Compound & Symmetry & Case & experimental value & Functional & Remark & Result \\
\hline
γ′-Ni$_3$Al & Pm$\bar{3}$m & - & a = 3.56 Å (L12, no ternary addition) & GGA-PBEsol & - & lattice parameter along the a axis 3.519 Å \\
trigonal Zn$_3$In$_2$S$_6$ & P3m1 & - & - & PBE+D3 & - & formation energy -0.66 eV per atom \\
cubic Mg$_2$Pb & Fm$\bar{3}$m & - & volume = 26.62 Å³/atom (diffraction) & RPBE & - & cell volume per atom 28.6 Å³ per atom \\
Er3Al5O12 & Ia-3d & - & - & HSE06+D3 & - & formation energy -3.52 eV per atom \\
BiCuOSe & P4/nmm & - & bulk modulus = 83 GPa (powder, synchrotron XRD in diamond anvil cell) & revTPSS, Reuss's bound, as under hydrostatic pressure & - & bulk modulus B$_0$ 85 GPa \\
rhombohedral perovskite CsGeBr$_3$ & - & - & - & revPBE & it relaxed far from the starting structure & theoretical band-gap energy 2.62 eV \\
ζ-Fe2N-type V$_2$C & - & - & V2C (phase not stated): formation enthalpy = -35.4 kcal/mol (298 K) & RPBE & - & formation energy -0.47 eV per atom \\
rock salt AgCl & Fm$\bar{3}$m & - & bulk modulus = 43.4 GPa (295 K, derived from single-crystal elastic constants) & r2SCAN+D3 & - & bulk modulus B$_0$ 54 GPa \\
ScNi & Pm-3m & - & formation enthalpy = -89.3 kJ/mol (give or take 0.024, by direct synthesis calorimetry) & r2SCAN+D4 & - & formation energy -0.47 eV per atom \\
triclinic LiSrAl$_3$N$_4$ & P$\bar{1}$ & - & - & vdW-DF2 & - & formation energy -1.35 eV per atom \\
rock-salt SnTe & Fm-3m & on the r2SCAN structure & band gap = 0.18 eV & PBE0 & - & theoretical E$_g$ (direct) 0.73 eV \\
rhombohedral TlBiS$_2$ & R$\bar{3}$m & - & volume = 26.59 Å³/atom (295 K, diffraction) & GGA-PBEsol & - & cell volume per atom 26.2 Å³ per atom \\
monoclinic CuMnO$_2$ & C2/m & - & - & B3LYP & - & theoretical E$_g$ (direct) 2.98 eV \\
orthorhombic Cs$_2$AgF$_4$ & Cmce & - & Cs2AgF4 (I4/mmm): volume = 21.27 Å³/atom (diffraction) & GGA-PBEsol & - & cell volume per atom 20.7 Å³ per atom \\
hexagonal ThSi$_2$ & P6/mmm & - & a = 4.136, c = 4.126 Å (hexagonal) & rVV10 & - & lattice parameter along the a axis 4.165 Å; length of lattice vector c 4.184 Å \\
chalcopyrite ZnGeP2 & I-42d & - & - & r2SCAN+rVV10 & - & atomization energy per atom 3.49 eV per atom \\